Computed values

1. MgZn2O3 [I-4m2]: HSE06@PBE calculated direct band gap 3.246 eV; vs measured: MgZn2O3 (alloy, P63mc): band gap = 3.99 eV (film, optical transmission)
2. IrB2 (iridium diboride) [Pmmn]: PBEsol+SOC DOS near EF (about ±0.2 eV) 0.280 states/eV per atom
3. C20H20F6O4PS12 [P-1], -1.5% uniaxial strain along [010]: r2SCAN+D3(BJ) cell volume per atom 11.6 Å³ per atom; vs measured: unstrained C20H20F6O4PS12 (P-1): volume = 12.20 Å³/atom (293 K, diffraction)
4. TiNbSn2S8 [P2/m]: rev-vdW-DF2 calculated band gap Eg 0.00 eV
5. Hf6SnSi [Pm-3], on the lattice of Hf6WSi: r²SCAN DOS near EF (about ±0.2 eV) 1.083 states/eV per atom, G_Hill 55.87 GPa, Hill-averaged Young's modulus 147.2 GPa, C11 261.9 GPa, C12 70.41 GPa, C44 38.35 GPa
6. Yb4SiSe3 [P2/c]: r²SCAN (remark: doubtful) energy per atom referenced to the I4/mmm atomic arrangement 1.454 meV per atom
7. NaGaTe2 [I4/mcm]: PBEsol (remark: doubtful: the gap is so narrow that the bands may be crossed or inverted) calculated band gap Eg 0.07 eV
8. WRu2Ni [P4/mmm]: HSE06 heat of formation -0.03 eV/atom
9. Li2HgGeS2Se2 [Fmm2]: PBEsol (remark: doubtful) static relative permittivity 11.5
10. Co2Pd2GeSi [P4mm]: PBEsol (remark: without LO-TO splitting) ω_max(Γ) 430 cm^-1
11. Mn6Fe3Co2Ni [Cm], +1% biaxial strain in the (001) plane: r²SCAN distance from Ni to its farthest first-shell neighbor 2.478 Å, εzz (z normal to the (001) plane) -0.817 %
12. PtAgCu2Al6 [P3m1]: r2SCAN+rVV10 DOS near EF (about ±0.2 eV) 0.265 states/eV per atom
13. Fe2Pd9Bi [I4/mmm]: PBEsol (remark: not the ground state) cell volume per atom 15.0 Å³ per atom
14. La2Y3LuO9 [P3m1]: r²SCAN cell volume per atom 14.4 Å³ per atom
15. Cs3RbIr2Cl2Br10 [Pmm2], at 2 GPa: PBEsol cell volume per atom 28.2 Å³ per atom
16. V6NiBi2 [P-62m]: PBEsol theoretical density 9.181 g/cm3, mean nearest-neighbor separation 2.475 Å, length of lattice vector a 7.088 Å, lattice constant c 3.252 Å, average distance from the V site to its first coordination shell 2.838 Å